Computed values

Sr4Pb4S4Te3Se (space group R3m) / AM05 (remark: doubtful: it includes the strain energy of another functional's geometry) / energy of mixing ΔE_mix (reference states: SrPbSSe and SrPbSTe, both in space group R3m): 8.598 meV/atom
(100)-oriented Cs₂NiH₄ surface (space group I4/mmm, no. 139), 15.2 Å thick film / HSE06 hybrid DFT / calculated band gap: 2.59 eV
Cu₂MoSe₄ (space group I4̄2m, no. 121), 2D sheet, 4 monolayers / rVV10 / average electron effective mass: 0.87 mₑ
Cr2Pd2C, (10-11) film, about 7 Å thick (on the ordered crystal's own axes), with Mn for the outermost Cr / DFT (PBEsol) (remark: doubtful) / average distance from each atom to its closest neighbor: 2.196 angstrom / thickness between the outermost atoms: 6.184 angstrom / nearest-neighbor distance between a substituted site and the rest of the film: 1.930 angstrom
Mg₂Y (space group I4₁/amd, no. 141), Ta_Y defect, 1-in-8 replacement / HSE06 hybrid DFT / ΔE_sub: 1.98 eV
Fe2CuCo2Pt4 (space group C2/m) / DFT (PBEsol) / E_f: -0.10 eV per atom
geikielite (MgTiO3) (space group R-3), Hf substituting for Ti, 12.5% Hf / DFT (PBEsol) / calculated maximum bandgap in the neighbourhood of the Fermi energy: 3.627 eV / calculated occupied-unoccupied gap: 3.627 eV [measured: undoped MgTiO3 (R-3): band gap 3.7 eV (298 K)]
Pb₄Sn₂S₅Se (space group Pm, no. 6), Br_S defect (site 1 of 5), 1-in-20 replacement / MACE-MPA-0 (machine-learned potential) (remark: doubtful: it includes the strain energy of another functional's geometry) / ΔE_sub: -0.14 eV
Mg₃Nb₆O₁₁ (space group P3̄m1, no. 164), Li_Mg defect (4-fold site), 1-in-9 replacement / HSE06 hybrid DFT (remark: doubtful: the k-mesh, or the interpolation on it, may be too coarse) / calculated maximum bandgap in the neighbourhood of the Fermi energy: 1.195 eV
Rh₅Pt₃ (space group P4/mmm, no. 123) / DFT (PBEsol) (remark: without LO-TO splitting) / highest-frequency Γ mode without LO–TO splitting: 237 cm-1
(001)-oriented Ta₅W₆Mo surface (space group Immm, no. 71), 6.8 Å thick film / HSE06 hybrid DFT (remark: doubtful: it includes the strain energy of another functional's geometry) / E_surf: 3.40 J/m²
Pb₂GeTeSe₂ (space group C2/m, no. 12) / HSE06 hybrid DFT / calculated band gap: 0.44 eV
double perovskite NaLa₂RuO₆, Li_Na defect, 1-in-4 replacement / PET-OMat-S (machine-learned potential) (remark: not the ground state) / ΔE_sub: -0.55 eV
SrPtAs, (112̄0)-oriented film, approximately 11 Å thick, indexed in the ordered unit cell, with Ca on the outermost Sr sites / r2SCAN meta-GGA / WF: 4.12 eV
TaNbCo₂ (space group P2₁/m, no. 11) / MACE-MPA-0 (machine-learned potential) / volume: 14.3 Å3/atom
SrMgNiGa (space group R3m) / HSE06 hybrid DFT / calculated band gap: 0.00 eV
Y4PdZn2Al (space group R-3m), (10-10) surface, 7.2 Å film / HSEsol / calculated band gap: 0.00 eV
AgAlS₂ (space group P3m1, no. 156), Bi_S defect (4-fold site), 12.5% Bi-doped / HSE06 hybrid DFT / calculated maximum bandgap in the neighbourhood of the Fermi energy: 0.323 eV / calculated occupied-unoccupied gap: 0.000 eV [measured: undoped AgAlS2 (I-42d): band gap 3.13 eV (single crystal, room-temperature gap)]
(001)-oriented Cr₂Hf₂C₃ surface (space group C2/m, no. 12), 9.7 Å thick film / DFT (PBEsol) / density of states N(E) averaged over approximately EF ± 0.2 eV: 0.634 states/eV per atom / spin polarization near the Fermi level: -13.71 % / largest atomic spin magnetic moment: 1.086 μB
Mg₃Pd₂AuGa₃ (space group P6̄2m, no. 189), neutral Au_Ga defect, 27 atoms per supercell, pure elements as reference / HSE06 hybrid DFT (remark: doubtful: it includes the strain energy of another functional's geometry) / ΔEf: 0.14 eV
NbO (space group Pm3̄m, no. 221), Cl_O defect, 1-in-12 replacement / HSE06 hybrid DFT / density of states N(E) averaged over approximately EF ± 0.4 eV: 0.330 states/eV per atom
ScIn2N3 (space group Immm) / DFT (PBEsol) / compression modulus: 189 GPa
24R-SiC (space group R3m, no. 160), Ga_Si defect (site 3 of 8), 12.5% Ga-doped / DFT-LDA / calculated occupied-unoccupied gap: 0.000 eV
MgGeP₂ (space group I4̄2d, no. 122), Pt_Mg defect, 1-in-8 replacement / r2SCAN+rVV10 (remark: doubtful: it includes the strain energy of another functional's geometry) / ΔE_sub: 1.27 eV